Computed values

HSE06 gives monoclinic ordered Ge0.25Si0.75O2 in C2 (+1.6% (001) biaxial strain) a calculated lowest direct band-gap energy E_dir of 6.896 eV. r²SCAN predicts that cubic cadmium thiogallate (CdGa2S4) in Fd-3m has a calculated lowest direct band-gap energy E_dir of 2.157 eV. When CdGa2S4 (I-4) is measured, the smallest direct gap is 3.44 eV (optical absorption). LDA predicts that rutile germania has a calculated lowest direct band-gap energy E_dir of 1.726 eV. In the lab, GeO2 (P42/mnm) shows a band gap of 4.68 eV (rutile, 10 K, optical absorption). HSE06 predicts that trigonal Cd5MgS3Se3 in P3m1 has a calculated lowest direct band-gap energy E_dir of 1.786 eV. HSE06 gives hexagonal ordered Si0.5Sn0.5 in P63mc (ε_biax = +1% in the (0001) plane, all other strains zero) a calculated lowest direct band-gap energy E_dir of 0.553 eV. PBE+D3(BJ) predicts that tetragonal aluminium phosphate (AlPO4) in I-42m has a calculated lowest direct band-gap energy E_dir of 5.560 eV. PBE gives tetragonal MgLaLuO4 in I4mm a calculated lowest direct band-gap energy E_dir of 3.049 eV. PBEsol gives tetragonal silver chloride (AgCl) in I41/amd a calculated lowest direct band-gap energy E_dir of 2.002 eV. In experiments on AgCl (Fm-3m), the smallest direct gap is 5.15 eV (single crystal, direct transition at zone centre). GW (G₀W₀@PBE) predicts that YTaO4 in P-4m2 (at 4.5 GPa) has a calculated lowest direct band-gap energy E_dir of 4.257 eV. In the lab, YTaO4 (C2/c) at ambient pressure shows a band gap of 5.0 eV (transmittance). LDA gives tetragonal Al3P2As in I-4m2 (fixed Ga3P2As cell) a calculated lowest direct band-gap energy E_dir of 1.700 eV. HSE06@PBE predicts that Sn3SSe5 in P3m1 (-2% biaxial strain in the (0001) plane) has a calculated lowest direct band-gap energy E_dir of 1.403 eV. Experimentally, unstrained Sn3SSe5 (alloy, P-3m1) has an optical gap of 1.41 eV (300 K, piezoreflectance). r²SCAN predicts that ZnSiN2 in R3m (+2.4% biaxial strain in the (0001) plane, other dimensions held) has a calculated lowest direct band-gap energy E_dir of 0.810 eV.